Computed values

According to HSE06, LiInGeO4 in P4122 has a V/N of 11.2 Å3/atom. According to Boltzmann equation in PET-MAD, on a structure that the potential relaxed and DFT didn't, BeScTiBO₆ in #146 (temperature: 300, grain: 20) has an off-diagonal fraction κOD/κL at 300 K (phonon Boltzmann transport, MLFF) of 3.68 %, a Γ_4ph/Γ_total of heat-carrying modes (300 K, BTE, ML potential) of 3.7 %, a κ-weighted median phonon MFP (MLIP, BTE, 300 K) of 24.2 nm, a 300 K lattice thermal conductivity (LTC) along a from the Peierls–Boltzmann equation using a machine-learned potential of 10.58 W/mK, a lattice contribution to the thermal conductivity along b at 300 K (Boltzmann transport, ML interatomic potential) of 10.58 W/mK and a MLIP-based BTE lattice thermal conductivity along c at 300 K of 8.80 W/mK. According to r²SCAN+rVV10, Hg₂GaTe₃I in #31 (temperature: 300) has a lattice thermal conductivity along the most conductive direction at 300 K (BTE, r2SCAN) of 0.63 W/mK, a mean κ_lat at 300 K with no phonon–isotope scattering (r2SCAN phonon BTE) of 0.58 W/mK, a four-phonon contribution to the total scattering rate of heat-carrying phonons at 300 K (BTE, r2SCAN) of 18.0 %, a r2SCAN BTE mean free path Λ50 at 50% thermal conductivity accumulation at 300 K of 40.3 nm, a lattice thermal conductivity along the a axis at 300 K from the Boltzmann transport equation with r2SCAN of 0.50 W/mK and a b-axis lattice thermal conductivity at 300 K from the Boltzmann transport equation with r2SCAN of 0.63 W/mK. According to r2SCAN, the Rb₃Sc(BO₃)₂(111) surface in #227 has a surface energy of 0.44 J/m2. At the r2SCAN level, the (0001) surface of Ti5Pt3 in P63/mcm shows an electron work function of 3.81 eV. At the r2SCAN level, Li₃Mn₄FeNi₃CuGe₄ in #215 shows a V/N of 12.5 Å3/atom. According to r²SCAN's bands fitted to HSE06's (with spin-orbit coupling), Li3Zr4Ni4In3Sn in R3m (temperature: 300, bands: hse06, carriers: electrons, doping: 19) has an E_CBM − E_VBM of the bands used (HSE06+SOC) of 0.74 eV. According to Boltzmann equation in r²SCAN+rVV10, SbSe in Cmce (temperature: 300) has an isotropic average of the lattice thermal conductivity tensor at 300 K (Boltzmann transport, r2SCAN meta-GGA) of 1.15 W/mK, a mean relative phonon linewidth at 300 K (BTE, r2SCAN) of 6.58 % and a wave-like tunneling fraction of the lattice thermal conductivity at 300 K from the Boltzmann transport equation with r2SCAN of 13.65 %. According to Boltzmann equation in r²SCAN, RaSrCu₄O₈ in #47 has a wave-like tunneling fraction of the lattice thermal conductivity at 300 K from the Boltzmann transport equation with r2SCAN of 3.59 %, a κL,max/κL,min (r2SCAN, 300 K) of 9.6, a r2SCAN phonon thermal conductivity κph in the direction of poorest heat conduction at 300 K of 2.23 W/mK, a r2SCAN average phonon linewidth-to-frequency ratio at 300 K of 1.8 % and an isotropic average of the lattice thermal conductivity tensor at 300 K (Boltzmann transport, r2SCAN meta-GGA) of 8.86 W/mK. According to r2SCAN, Ca₆La₆ScGa₆Al₆Hf₆SbO₄₈ in #148 has a compression modulus of 142 GPa. At the Boltzmann equation in r²SCAN+rVV10 level, zinc-blende InSb in F-43m (temperature: 300) shows an isotropic average of the lattice thermal conductivity tensor at 300 K (Boltzmann transport, r2SCAN meta-GGA) of 15.72 W/mK, a smallest eigenvalue of the κL tensor at 300 K (r2SCAN-BTE) of 15.72 W/mK, a κL anisotropy (max/min) at 300 K from the r²SCAN phonon BTE of 1.00, a mean fractional phonon linewidth ⟨Γ/ω⟩ at T = 300 K from vdW-corrected r²SCAN of 1.0 % and a wave-like tunneling fraction of the lattice thermal conductivity at 300 K from the Boltzmann transport equation with r2SCAN of 0.77 %. Measurements on InSb (F-43m) find a thermal conductivity of 16 W/(m K) (300 K, lattice part). At the r2SCAN level, HfWC₂ in #166 shows a spin polarization P of the electric current (P < 0 for minority spin) of 0.00 %, an ωp,min over all directions of 4.64 eV, a max. eigenvalue of the ωp tensor of 5.50 eV, a ρ × λ of 12.2 10⁻¹⁶ Ω m², a best-axis ρλ product of 11.1 10⁻¹⁶ Ω m² and a resistivity scaling figure of merit ρ0 × λ (worst axis) of 15.4 10⁻¹⁶ Ω m². At the r²SCAN+rVV10 level, the Cs₂NaSbCl₆ double perovskite(311) surface shows a surface energy of 0.31 J/m2. According to r²SCAN+U+rVV10, SnVF₈ in #53 has a max. atomic moment of 0.76 μ_B, a saturation magnetization of 0.00 T and an energy by which FM order is favored over the best competing order of -10 meV per magnetic atom. At the phonons alone in r²SCAN, at 300 K level, Zr5Ge3 in P63/mcm (spin-orbit: if heavy) shows a phonon contribution to the electrical resistivity at 300 K of 42.36 micro-ohm cm and an electron MFP at 300 K of 6.4 nm. Experiment gives Zr5Ge3 (P63/mcm) a resistivity of 166 μΩ cm. At the r²SCAN's bands fitted to HSE06's (with spin-orbit coupling) level, marcasite-type RuP₂ in #58 shows an E_CBM − E_VBM of the bands used (HSE06+SOC) of 1.05 eV. According to r2SCAN, SbB₃O₆ in #5 has a V/N of 11.1 Å3/atom. At the r²SCANh level, Sn₄GeSbI in #119 shows a density of 5.55 g cm⁻³ and a formation energy ΔEcp relative to the most competing phases of 105 meV per atom. According to r2SCAN, Al₈SiSb₆Te in #216 has an elastic shear modulus of 32.6 GPa and a modulus of elasticity in tension of 81.7 GPa. According to r²SCAN+rVV10, Ag₃AlTe₃ in #4 has a V/N of 27.8 Å3/atom. According to r2SCAN, Mo₂Tc₂C in #166 has an elastic shear modulus of 115 GPa and a modulus of elasticity in tension of 305 GPa. According to r2SCAN, Ru₂B₃ in #194 has a V/N of 9.3 Å3/atom. Experiment gives it a volume of 9.36 Å³/atom (diffraction). According to r2SCAN, BaHo₂NiO₅ in #71 has an elastic shear modulus of 79 GPa and a modulus of elasticity in tension of 202 GPa. According to r²SCAN+U, Ba₂CuUO₆ in #87 has a max. atomic moment of 0.69 μ_B, a saturation magnetization of 0.00 T and an energy by which FM order is favored over the best competing order of -1 meV per magnetic atom.